DFT results

* BeN2OSr3 (space group P4/mmm, No. 123), neutral Be vacancy (V_Be), 28-site supercell: HSE06 calculated gap between filled and empty levels 0.670 eV, net spin moment of the cell 2 μB, largest spin moment on one atom 0.550 μB
* Pb4O2SBr2 (space group C2/m), sheet, 1 layer: r2SCAN+rVV10 ionization energy 5.65 eV
* BiSiTe3, two-dimensional (2D) nanosheet: sX-LDA ionization energy 5.80 eV
* Mo6AgSe8 (space group R-3): PBEsol density of states within about 0.4 eV of the Fermi level 0.590 states/eV per atom
* GeNiPd (space group P4/nmm, No. 129): TM density of states within about 0.4 eV of the Fermi level 0.224 states/eV per atom
* SrSiO3 (strontium metasilicate) (space group Pna2_1, No. 33): MACE-MPA-0 (machine-learned potential) bulk modulus 65 GPa; vs experimental value: SrSiO3 (Pm-3m): bulk modulus = 211 GPa (diamond-anvil cell P-V data)
* Ge2NbNi (space group P4/nmm, No. 129), (100) facet, 11.0 Å thick film: HSE06 calculated band gap 0.00 eV
* In3PAs2 (space group Imm2), (100) surface, 6.4 Å film: HSE06 calculated band gap 1.12 eV; vs experimental value: bulk In3PAs2 (alloy, F-43m): band gap = 0.7 eV (0 K, transmission edge and photoluminescence)
* AlIrLu (space group P-62m, No. 189), Sn replacing Al (Sn_Al), 11.1% Sn doping: HISS density of states within about 0.4 eV of the Fermi level 0.365 states/eV per atom
* Pt2Si3 (space group P6_3/mmc, No. 194): r2SCAN density of states within about 0.4 eV of the Fermi level 0.234 states/eV per atom
* Mo5N4Ti2V (space group Pmm2, No. 25), neutral Ti-on-Mo antisite defect (Ti_Mo) (site 1 of 5), 24-site supercell: PBEsol density of states within about 0.4 eV of the Fermi level 0.560 states/eV per atom
* Al2Te5 (space group C2/m), sheet, 1 layer: HSE06+D3 ionization energy 5.32 eV